Computed values

With TPSS, we obtain for In₄Ni [#229] a mean atomic volume of 23 Å3/atom.

With PBEsol, we obtain for U [Im-3m] (remark: doubtful: the cell is unstable against strain in DFT) a C11 of 116.6 GPa, a C12 of 177.7 GPa and a C44 of 46.92 GPa.

Calculations on ZnHgCd₂Se₄ [#46] with PET-OMat-S (machine-learned potential) yield a v_t (polycrystal) of 1.699 km s⁻¹ and a Debye temperature derived from elastic moduli of 185.8 K.

Calculations on V4CoSe8 [C2/m] with r2SCAN yield an average nearest-neighbor distance at the 6-coordinate V site of 2.531 Å.

Calculations on HgBaKSb [#216] with r2SCAN (remark: doubtful: two programs disagree under PBEsol) yield an absorption index k at 193 nm of 2.072.

Calculations on W₂ZrHfSi₄ [#47] with r2SCAN yield a formation enthalpy of -0.1 eV per atom.

Calculations on FeUAs₂ [#129] (under uniaxial strain of +2% in the [100] direction) with PBEsol yield a N(E) within ~0.2 eV of E_F of 1.480 states/eV per atom, a spin polarisation in the vicinity of the Fermi level of 19.64 %, a strain energy of 3.336 meV atom⁻¹ and a uniaxial stress σ (positive in tension) of 3.238 GPa.

Calculations on Al₂CoAu₂MnTi₂ [#115] with PET-OMat-S (machine-learned potential) yield a mean atomic volume of 15 Å3/atom.

With HSE03, we obtain for Al₁₂W₂NbTi [#47] (ε = +1.5% along [100], all other strain components zero) a N(E) within ~0.4 eV of E_F of 0.275 states/eV per atom.

Calculations on Ta3Sn [Pm-3n] with LDA yield a mean atomic volume of 18 Å3/atom. In experiments on it, the volume is 18.36 Å³/atom (diffraction).

With WC, we obtain for HfMnIrRh [F-43m] a magnetic moment of 1.2 μB per atom.

With PBEsol, we obtain for NaAuCl4 [P21/c] a theoretical E_g of 1.4 eV.

With LDA, we obtain for okayamalite (Ca₂B₂SiO₇) a m_e* of 0.60 m_0.

Calculations on Ca₃SiO [#74] with HSE06 yield a formation enthalpy of -1.5 eV per atom.

With PBEsol, we obtain for Cd2WNbN4 [P-6m2] a reflectance at 589 nm of 34.01 %, a refractive index at a wavelength of 589 nm of 3.327, an absorption index k at 589 nm of 1.202, a refractive index at a wavelength of 193 nm of 2.395 and an absorption index k at 193 nm of 2.422.

Calculations on Ga₂SeS [#8] with rev-vdW-DF2 yield a hole effective mass (harmonic mean over directions) of 0.337 m_0, a G_Hill of 17.02 GPa, a Young's modulus (Voigt–Reuss–Hill average) of 41.75 GPa, a Hill-averaged Poisson ratio of 0.227 and a v_L (polycrystal) of 3.275 km s⁻¹.

Calculations on MgMnIrPt [F-43m] with HSEsol (remark: not the ground state) yield a B_0 of 176 GPa.

With r2SCAN-L, we obtain for Ag₃O₂ [#166] a mean atomic volume of 17 Å3/atom.

Calculations on AuAg₃Ti₃ [#65] with MACE-MPA-0 (machine-learned potential) yield a Debye temperature derived from elastic moduli of 267.4 K.

Calculations on Al₄NiCo₂Ru [#123] (biaxially strained by +2.4% in the (100) plane, cell otherwise fixed) with HSE06 yield a magnetic moment of 0.2 μB per atom.

Calculations on Al₉NiRu₂Nb₄ [#99] with PBEsol (remark: without LO-TO splitting) yield a highest optical phonon frequency at Γ of 383 cm⁻¹.

Calculations on HgMgPb₂S₄ [#25] with r2SCAN yield a mean atomic volume of 23 Å3/atom.

With PET-OMat-S (machine-learned potential), we obtain for Ni₂PdHfSi₄ [#6] a wavenumber of the lowest-lying optical phonon at the Brillouin zone centre (negative if imaginary) of 68.75 cm⁻¹.

Calculations on Zr3Rh2Ga4 [P-6] (at 16 GPa) with r2SCAN+SOC yield a mean atomic volume of 16 Å3/atom.